First-principles data

SevenNet-l3i5+D3(BJ) (machine-learned potential) predicts that Mg₃SiS₂F₆ (P3̄m1) has a cell volume per atom of 12 Å³/atom.
DFT (LDA) gives Mg3Cd2HgTe6 (Cm) a conduction-band effective mass of 0.09 m0.
MACE-MPA-0 (machine-learned potential) predicts that Ti₂CrN (R3m) (remark: without LO-TO splitting) has an ω_max(Γ) of 505 cm⁻¹.
DFT (PBEsol) predicts that CuGa₄AlTe₈ (P4̄2m) (+1.5% [001] uniaxial strain) has an E_onset (α = 10 μm⁻¹) of 1.508 eV, a reflectance at 589 nm of 37.88 %, a refractive index at a wavelength of 589 nm of 3.894, an absorption index k at 589 nm of 1.059, a refractive index at a wavelength of 193 nm of 1.232 and an absorption index k at 193 nm of 2.274.
GLLB-SC gives Mg2NCl (R-3m) a conduction-band effective mass of 0.30 m0.
rVV10 predicts that C10Br8N2 (P21/c) has an E_f of 0.3 eV/atom.
SOGGA predicts that TlIrCrO₆ (P312) (remark: doubtful) has a cell volume per atom of 12 Å³/atom.
DFT (PBEsol) gives FeAu₈ (I4/mmm) a magnetization M of 0.3 Bohr magnetons per atom.
PET-OMAD-S (machine-learned potential) predicts that HfMoSn₂S₈ (C2/m) has an E_f of -0.7 eV/atom.
DFT (PBEsol) gives Li2ZnSiS4 (I-4) a Voigt–Reuss–Hill shear modulus of 21.08 GPa, a Hill-averaged Young's modulus of 55.16 GPa, an elastic modulus C11 of 69.56 GPa, an elastic modulus C12 of 30.87 GPa and an elastic modulus C13 of 42.07 GPa.
DFT (LDA) gives Sr3V2O8 (R-3m) (+2% biaxial strain in the (10-10) plane) a theoretical energy band gap of 3.6 eV. When unstrained Sr3V2O8 (rhombohedral, R-3m) is measured, the optical gap is 3.85 eV (fundamental absorption boundary, optical absorption).
HSEsol gives Fr₃HBr₂ (P3̄m1) (cell parameters taken from Fr₃HCl₂) an elastic modulus C33 of 21.39 GPa, an elastic modulus C44 of 14.09 GPa, a Poisson's ratio ν_H in the Hill approximation of 0.324, a polycrystalline longitudinal sound velocity of 2.054 km s⁻¹, a shear sound speed (polycrystalline) of 1.049 km s⁻¹ and an elastic-constant Debye temperature T_D of 102.1 K.
r2SCAN+D3(BJ)-ATM+SOC gives C₄H₈I₄Sn (P4̄2₁c) (external pressure of 6 GPa) a cell volume per atom of 15 Å³/atom. Experiment gives C4H8I4Sn (P-421c) at ambient pressure a volume of 19.25 Å³/atom (298 K, diffraction).
PBEsol0 gives C₇H₃F₂P (P2₁/m) a theoretical lowest direct bandgap of 4.388 eV.
PET-OMat-S (machine-learned potential) predicts that NbTiMoCo (P4mm) has an E_f of -0.2 eV/atom.
MACE-MPA-0 (machine-learned potential) gives Fe₃Co₄Si (I4₁/amd) a shear sound speed (polycrystalline) of 3.574 km s⁻¹ and an elastic-constant Debye temperature T_D of 529.1 K.
DFT (PBEsol) gives Co₃Pt₄Cu₅ (P3m1) (uniaxially strained by +1.5% along [112̄0], zero transverse strain) a mean nearest-neighbour (NN) spacing of 2.527 Å, a shortest Co–neighbor distance in the first coordination shell of 2.387 Å and a longest Co bond length in the first coordination shell of 2.675 Å.
SOGGA11 gives C₁₀H₁₂P₂O₄ (P1̄) (external pressure of 2 GPa) a direction-averaged hole mass m_h (harmonic mean) of 2.096 m0.
RPA@PBEsol gives FeCoIn (P3m1) (remark: doubtful: it includes the strain energy of another functional's geometry) an E_f of 0.2 eV/atom.
DFT (PBEsol) gives M-type lutetium orthotantalate ((100) in-plane biaxial strain of +2%) a cell volume per atom of 12 Å³/atom. In experiments on unstrained LuTaO4 (P2/c), the volume is 11.92 Å³/atom (diffraction).
DFT (PBEsol) gives ScMnRh₂ (P4/mmm) a B_0 of 174 GPa.
OFR2 predicts that YMgAl₄ (F4̄3m) has a cell volume per atom of 19 Å³/atom.
hybrid DFT (HSE06) predicts that Lu5TiZn6 (Immm) has an E_f of -0.3 eV/atom.
DFT (PBEsol) predicts that Mn₂CrSi (I4/mmm) (remark: doubtful) has an E_f of -0.3 eV/atom.